Simulation summary

r2SCAN+rVV10 predicts that TiZrGe2O8 [I-4m2] has a mean atomic volume of 11.2 Å^3/atom.

optB88-vdW predicts that Nb1 O5 Ta1 [Pm] has a mean atomic volume of 14.2 Å^3/atom.

DFT (PBEsol) predicts that NiIn2S4 thiospinel (-1.5% uniaxial strain parallel to [111]) has a mean atomic volume of 19.8 Å^3/atom.

PET-MAD-S 1.6+D3(BJ) (machine-learned potential) gives rock-salt AlN (-3% isotropic strain within the (001) plane) a mean atomic volume of 7.8 Å^3/atom. When unstrained AlN (P63mc) is measured, the volume is 10.43 Å³/atom (diffraction).

vdW-DF-C09 predicts that α-TiNBr (-3% uniaxial strain parallel to [001]) has a mean atomic volume of 17.2 Å^3/atom. Experiment gives unstrained TiNBr (Pmmn) a volume of 18.26 Å³/atom (diffraction).

DFT (PBE) gives Ag2Nb2O3Se3 [R3] (at 16 GPa) a mean atomic volume of 15.4 Å^3/atom.

DFT (r2SCAN) gives O4 Si1 Sn1 [R-3m] a mean atomic volume of 22.3 Å^3/atom.

DFT (PBEsol) predicts that Bi2 In1 N3 [P-3m1] has a mean atomic volume of 15.2 Å^3/atom.

DFT (PBEsol) predicts that 14H-SiC [P3m1] (-3.6% biaxial strain in the (0001) plane) has a mean atomic volume of 9.7 Å^3/atom. Experiment gives unstrained SiC (P3m1) a volume of 10.35 Å³/atom (diffraction).

DFT (PBEsol) gives Bi1 Li3 [P6_3/mmc] (+2.4% uniaxial strain parallel to [11-20]) a mean atomic volume of 20.9 Å^3/atom.

PET-OMAD-S (machine-learned potential) gives glaserite-type K3NaCr2O8 (at a pressure of 1.5 GPa) a mean atomic volume of 15.0 Å^3/atom. Experimentally, K3NaCr2O8 (P-3m1) at ambient pressure has a volume of 15.97 Å³/atom (diffraction).

SevenNet-l3i5 (machine-learned potential) gives Al2 Co3 Ru3 [P-6m2] a mean atomic volume of 12.8 Å^3/atom.

PET-OMat-S (machine-learned potential) predicts that N1 Zr1 [P6_3/mmc] (+0.75% isotropic strain within the (10-10) plane) has a mean atomic volume of 12.3 Å^3/atom. In the lab, unstrained N1 Zr1 (Fm-3m) shows a volume of 11.99 Å³/atom (diffraction).

DFT (PBE) predicts that Sc1 Si2 V1 [Pmn2_1] (-1% isotropic strain within the (001) plane) has a mean atomic volume of 15.2 Å^3/atom.

DFT (PBEsol) predicts that cubic perovskite PbTiO3 (at a pressure of 4 GPa) has a mean atomic volume of 11.8 Å^3/atom. Measurements on PbTiO3 (P4mm) at ambient pressure find a volume of 12.62 Å³/atom (298 K, diffraction).

DFT (r2SCAN) predicts that breithauptite (NiSb) has a mean atomic volume of 17.1 Å^3/atom. In the lab, it shows a volume of 17.28 Å³/atom (diffraction).